DFT results

compound, symmetry, system, method, remark, calculated band gap [eV], experiment
CrAl, Imma, -, LDA, -, 0.00, -
CrB-type vanadium monoboride(100) surface, No. 63, 9.0-Å-thick slab, HSE06, -, 0.00, "bulk VB (Cmcm): band gap = 0 eV (metallic, no gap)"
Sc2RuGeSi(010) surface, No. 12, 8.1-Å-thick slab, HISS, -, 0.00, -
TiW4, No. 87, -, MS-PBEl, -, 0.00, -
GaAl2As3(100) surface, No. 31, 8.0-Å-thick slab, PBEsol, -, 1.02, -
Mg2C3, Pnnm, "(100) surface, 10.5 Å film", HSE12s, -, 1.95, -
ScCuOS, No. 129, -, r²SCAN-L, "doubtful: the cells may differ in a second way, such as a distortion that only some of them made, so their differences needn't come from the stated change", 1.78, -
Co5NiGa6, No. 65, -, HISS, -, 0.00, -
Al6B2N2As5P, No. 1, -, PBEsol, doubtful: it relaxed to a cell whose proportions differ from the given one's by over 8%, 0.00, -
Ag2PdF4, -, "(010)-cut slab, thickness ≈ 9 Å, indices referred to the ordered cell", HSE06, -, 3.11, -
GeBiTe3, No. 162, "nanosheet, 2 layers thick", rVV10, -, 0.45, -
SrAs, Immm, "(100) surface, 13.7 Å film", HISS, -, 0.70, -
BaPt4Si4(001) surface, No. 87, 4.6-Å-thick slab, r2SCAN, -, 0.00, -
Be2Y2SiO7, P-421m, "(100) surface, 7.3 Å film", r2SCAN, -, 4.71, -
PdCrO4, I41md, "(110) surface, 4.5 Å film", HSE06, -, 2.15, -
CuHg2GaTe2S2, No. 5, -, r2SCAN, -, 0.16, -
Cd5S2SeTe2, No. 8, -, PBEsol, -, 0.40, -
ZrWMoS6, Cm, "sheet, 2 layers", HSE06+D3, -, 0.77, -
NbCrTe5(100) surface, No. 11, 8.8-Å-thick slab, HSE06, -, 0.00, -
V8Co, I4/mmm, "(110) surface, 18.5 Å film", HSE06, -, 0.00, -
Ni7Zn3(010) surface, No. 12, 5.4-Å-thick slab, HISS, -, 0.00, -
ilmenite-type SnTiO3, No. 148, "nanosheet, 2 layers thick", optPBE-vdW, -, 1.75, "bulk SnTiO3 (R-3): band gap = 1.82 eV (powder, diffuse reflectance)"
ScAgTe2, No. 164, -, r2SCAN, -, 0.48, -
Pt2GaSi(001) surface, No. 11, 12.5-Å-thick slab, MS1, -, 0.00, -
Ra2YMoO6(110) surface, No. 225, 6.0-Å-thick slab, r2SCAN, -, 0.00, -
MgInBr3(001) surface, No. 62, 22.7-Å-thick slab, HSE06@PBE, -, 2.64, -
TiNb2, No. 139, -, HSE06, -, 0.00, -
LaAuS2(010) surface, No. 12, 6.9-Å-thick slab, HSE06, -, 2.33, -
CsKO(001) surface, No. 12, 6.8-Å-thick slab, HSE06, -, 1.48, -
PdIn(100) surface, No. 12, 12.2-Å-thick slab, HISS, -, 0.00, "bulk PdIn (B2, Pm-3m): band gap = 0 eV (a metal, no gap)"
ordered CdS0.75Te0.25(11-20) surface, No. 160, 4.2-Å-thick slab, HISS+SOC, -, 3.29, -
MnPt5, No. 12, -, r2SCAN, not the ground state, 0.00, -